When wurtzite CdTe (P63mc) is calculated with GGA-PBE, the calculated minimum direct energy gap is 0.617 eV. Experimentally, CdTe (wurtzite, P63mc) has a band gap of 1.53 eV (nanostructure, micro-photoluminescence).